First-principles data

ferroelectric LiTaO3 (R3c), Se substituting for O, 1 in 24 / WC / computed widest gap near the Fermi level 1.817 eV / computed gap between filled and empty levels 1.817 eV; vs measured: undoped LiTaO3 (R3c): band gap 4.5 eV (UV absorption edge)
monoclinic In2 Mg3 O8 Sn1 (Cm), neutral oxygen vacancy (site 6 of 8), 28-atom host supercell, chemical potentials taken from the elemental phases / r2SCAN+rVV10 / defect formation energy 4.1 eV
monoclinic Al2 Co1 Cu3 Ti2 (Pm), substitutional mercury on the aluminum site (5-fold site), substitution level 1/8 / PBEsol / substitution energy 1.1 eV
tetragonal Cr1 F4 Sr1 (I4/mcm), neutral strontium self-interstitial, 24-atom supercell / PBEsol / net spin moment of the cell 18 μB